- N₂O₁₄Se₃Zr₁₀ (#119): HSE06 calculated minimum vertical gap between the valence and conduction bands 1.14 eV, bandgap calculated with spin–orbit coupling (SOC) 0.24 eV
- AgLi₄O₉Si₂Ti (#99): HSE06 E_form -2.36 eV per atom
- TiGeMoO6 (P-1): r²SCAN+U mean atomic volume 10.3 Å³/atom
- In2SnO5 (Pbcn): r²SCAN+rVV10 ρ_calc 6.98 g cm⁻³, energy relative to competing phases 127 meV atom⁻¹, atomization energy per atom 4.67 eV per atom
- Ru2SiO7 (P2): r²SCAN+rVV10 ρ_calc 4.87 g cm⁻³, energy relative to competing phases 27 meV atom⁻¹, atomization energy per atom 5.46 eV per atom
- CuIrNi (#129): r2SCAN ρ_calc 14.30 g cm⁻³, energy relative to competing phases 49 meV atom⁻¹, atomization energy per atom 5.19 eV per atom, density of states at the Fermi level 0.69 per eV per atom
- Al₃In₂N₅ (#36): the RPA on the rivals' mixture (on r²SCAN's orbitals) RPA energy relative to competing phases 25 meV atom⁻¹
- FeLiO₇P₂ (#5): r²SCAN+U maximum on-site magnetic moment 4.05 Bohr magnetons, magnetization 0.00 T, E(lowest non-FM order) − E(FM) -15 meV per magnetic atom [measured: FeLiO7P2 (P21): ordered moment 4.6 μB (for Fe, at 1.5 K)]